DFT results

## NbHfCS [P6̄m2]
r²SCAN results
calculated band gap: 0.00 eV

## C₃HClS₃ [P2₁/c]
r²SCAN+rVV10 results
gap slope with pressure: -53.4 meV/GPa
calculated gap slope with log volume: 0.63 eV
calculated least direct gap slope with log volume: 0.06 eV
hydrostatic bulk modulus: 11.8 GPa

## Ca3LaPd2 [Pmc21]
r²SCAN results
field gradient Vzz (La): 4.61 ×10²¹ V/m²
field gradient's asymmetry (La): 0.53
quadrupole coupling size (La): 23.0 MHz
highest NQR line (La): 4.78 MHz

## GaAg₄ [Fdd2]
r²SCAN results
plasma frequency: 6.19 eV
rms Fermi velocity: 10.2 ×10⁵ m/s
resistivity times mean free path: 13.8 ×10⁻¹⁶ Ω m²
lowest plasma frequency: 5.82 eV
highest plasma frequency: 6.43 eV
resistivity times mean free path along best axis: 12.7 ×10⁻¹⁶ Ω m²

## CrInTe₄ [C2/m]
r²SCAN+rVV10 results
plasma frequency: 2.75 eV
rms Fermi velocity: 3.91 ×10⁵ m/s
resistivity times mean free path: 27.5 ×10⁻¹⁶ Ω m²
lowest plasma frequency: 2.54 eV
highest plasma frequency: 2.88 eV
resistivity times mean free path along best axis: 24.9 ×10⁻¹⁶ Ω m²

## antifluorite Mg2Sn [Fm-3m]
r²SCAN results
electron density of states mass: 0.62 m_e
effective density of conduction states at 300 K: 1.2e+19 per cm³
distance to the next conduction band: 0.20 eV
hole mass: 0.27 m_e
hole density of states mass: 1.3 m_e
effective density of valence states at 300 K: 3.7e+19 per cm³
lab value: hole mass 1.3 m_e (CaF2 type, two degenerate upper valence bands, single value)

## Pd₂₀U₃Si₆ [Fm3̄m]
r²SCAN results
volume: 16.0 Å³/atom
lab value: volume 15.56 Å³/atom (diffraction)

## Fe2HBr8 [C2/m]
r²SCAN+U+rVV10 results
field gradient Vzz (Fe): 4.22 ×10²¹ V/m²
field gradient's asymmetry (Fe): 0.07
field gradient Vzz (H): 0.50 ×10²¹ V/m²
field gradient's asymmetry (H): 0.28
quadrupole coupling size (H): 0.035 MHz
highest NQR line (H): 0.028 MHz

## CuSc₄S₂ [Cmcm]
r²SCAN results
interband ε2 (3 eV): 7.3
interband ε2 (5 eV): 6.6

## In₃RhMg [Cmcm]
r²SCAN results
permittivity at 633 nm (ε1): -12
permittivity at 633 nm (ε2): 21

## InFeAg₂O₄ [P3̄m1]
r²SCAN+U results
net moment: 0.00 μB/atom

## Zr₃Hf₂N₄ [P3̄m1]
r²SCAN results
reflectance (450 nm): 42 %
reflectance (550 nm): 53 %
reflectance (633 nm): 62 %
reflectance (650 nm): 65 %

## Co₂YP₂ [P3̄m1]
r²SCAN results
energy of formation: -0.95 eV/atom

## AlCoVTi [F4̄3m]
r²SCAN shifted to the HSE06 gap results
direct absorption at 589 nm: 62 per μm
efficiency of an ideal solar cell 0.5 μm thick by direct absorption: 15.8 %

## K₂F₁₃ [P1̄]
r²SCAN shifted to the HSE06 gap results
onset of direct absorption at 1 per μm: 4.14 eV
calculated onset above band gap: 0.25 eV
onset of direct absorption at 10 per μm: 4.96 eV
direct absorption at 589 nm: 0.00 per μm
efficiency of an ideal solar cell 0.5 μm thick by direct absorption: 0.0 %

## CsSrAsCl6 [P312]
r²SCAN+rVV10 results
distance to the next valence band: 0.84 eV

## Cu₇RhNi₄ [P1̄]
r²SCAN results
electrons per atom (filled shells, Ni 3d): 8.9
band centre from the Fermi level (filled shells, Ni 3d): -1.67 eV
electrons per atom (filled shells, Rh 4d): 8.6
band centre from the Fermi level (filled shells, Rh 4d): -2.49 eV
electrons per atom (filled shells, Cu 3d): 9.8
band centre from the Fermi level (filled shells, Cu 3d): -2.91 eV

## LiPr(CO3)2 [C2/c]
r²SCAN results
volume: 11.1 Å³/atom

## gallium monoarsenide [P4₂/mnm]
r²SCAN+rVV10 results
mean Bader charge (Ga): 0.77 e
mean Bader charge (As): -0.77 e

## Pd5TeSe12 [C2/m]
r²SCAN+rVV10 results
nearest neighbours (Pd–Se): 2.51 Å
nearest neighbours (Te–Se): 2.76 Å

## Pd2AuO4 [I41/a]
r²SCAN results
nearest neighbours (Pd–O): 1.98 Å
nearest neighbours (Au–O): 2.00 Å

## VTiSr₃O₇ [I4mm]
GW (G0W0@HSE06) results
calculated band gap: 2.37 eV

## P3TeO9 [Cc]
r²SCAN results
net moment: 0.08 μB/atom

## Ca3IrIn3Ge2 [P-62m]
r²SCAN results
reflectance (450 nm): 50 %
reflectance (550 nm): 52 %
reflectance (633 nm): 49 %
reflectance (650 nm): 49 %